Calculated properties

With r2SCAN meta-GGA, we obtain for Sr2TiSiO6 in P2_1 a ΔH_f of -3.27 eV atom⁻¹. With r2SCAN meta-GGA, we obtain for Mn2IrCuSb2 in I-42d a volume per atom of 18.9 Å^3/atom. Calculations on W4MnSi3 in I4/mcm with r2SCAN meta-GGA yield a volume per atom of 13.8 Å^3/atom. With r2SCAN with spin-orbit coupling in second variation, we obtain for orthorhombic Fe3B in Pnma an orbital magnetic moment of the most magnetic atom (r2SCAN) of 0.053 Bohr magnetons. Calculations on the (210) face of Ca2Si in P4/nmm with r2SCAN meta-GGA (remark: may be polar) yield a surface energy of 0.76 J/m2. With r2SCAN meta-GGA, we obtain for AgMg2F6 in C2/m a site magnetic moment (max.) of 0.62 Bohr magnetons, a volume magnetization μ_0M of 0.00 T and an energy gain of the FM state over the most stable alternative spin configuration of -6 meV per magnetic atom. Calculations on Sc2ZrNi3Si3 in P-6m2 with r2SCAN meta-GGA (remark: the magnetic order is undecided) yield a magnetic moment of 0.04 μ_B/atom. Calculations on LaTh3Fe8Ge8 in P4/mmm with r2SCAN meta-GGA yield a volume per atom of 17.9 Å^3/atom. With r2SCAN+U, we obtain for Ga2VO4 in Imma a volume per atom of 10.4 Å^3/atom. With r2SCAN+rVV10, we obtain for Zn3NiS5 in P21 a volume per atom of 18.0 Å^3/atom. With r2SCANh, we obtain for Sr5Nb4O15 in P-3c1 a calculated minimum direct band gap of 4.29 eV, a ρ_calc of 5.49 g/cc and an energy relative to competing phases of -19 meV atom⁻¹. Measurements on Sr5Nb4O15 (P-3c1) find an optical gap of 4.04 eV (at an unstated temperature, from the onset of diffuse reflectance, on a powder). Measurements on Sr5Nb4O15 (phase not stated) find a density of 5.49 g/cm³ (from XRD lattice parameters). With r2SCAN+U, we obtain for KFeO(CO3) in P21/c a ρ_calc of 3.15 g/cc. Calculations on AgF2 in Cmce with HSE06 hybrid DFT yield a calculated energy gap of 2.65 eV. Experimentally, AgF2 (alpha-AgF2, Pbca) has a band gap of 2.2 eV (ceramic, spectroscopic ellipsometry). Calculations on GeSi2O6 in P3_212 with r2SCAN meta-GGA yield a magnetic moment of 0.00 μ_B/atom. Calculations on LaCuAl in P-62m with BEEF-vdW yield a magnetic moment of 0.00 μ_B/atom. Calculations on MgHf2Ta2C2 in Cm with r2SCAN meta-GGA yield a magnetic moment of 0.00 μ_B/atom. Calculations on ZrCoPd2 in Pm with r2SCAN meta-GGA (remark: the magnetic order is undecided) yield a magnetic moment of 0.33 μ_B/atom. With r2SCAN meta-GGA, we obtain for La5Fe2Ga in I4/mcm a site magnetic moment (max.) of 2.53 Bohr magnetons, a volume magnetization μ_0M of 0.00 T, an absolute spin polarisation at the Fermi level of 0.00 % and an energy gain of the FM state over the most stable alternative spin configuration of -81 meV per magnetic atom. With r2SCAN+U, we obtain for CaMn2F6 in C2/c a ρ_calc of 3.75 g/cc and an energy relative to competing phases of 5 meV atom⁻¹. Calculations on the (301) face of CeSiC2 in I-42d with r2SCAN meta-GGA yield a surface energy of 1.45 J/m2. Calculations on ReB2 in R-3m with r2SCAN meta-GGA yield a ρ_calc of 12.66 g/cc, an energy relative to competing phases of 22 meV atom⁻¹, a cohesion energy of 7.08 eV atom⁻¹ and a N(E_F) of 0.17 per eV per atom. As measured, ReB2 (hexagonal, P63/mmc) has a density of 12.68 g/cm³ (theoretical density). With r2SCAN+rVV10, we obtain for CrTi3Se6S2 in R-3m (remark: the magnetic order is undecided) a magnetic moment of 0.00 μ_B/atom. Calculations on CsCe(BO3)(CN2) in P-1 with r2SCAN+rVV10 yield a volume per atom of 16.1 Å^3/atom. Calculations on Hg2ZnO3 in P2_1/c with r2SCAN+rVV10 yield a magnetic moment of 0.00 μ_B/atom.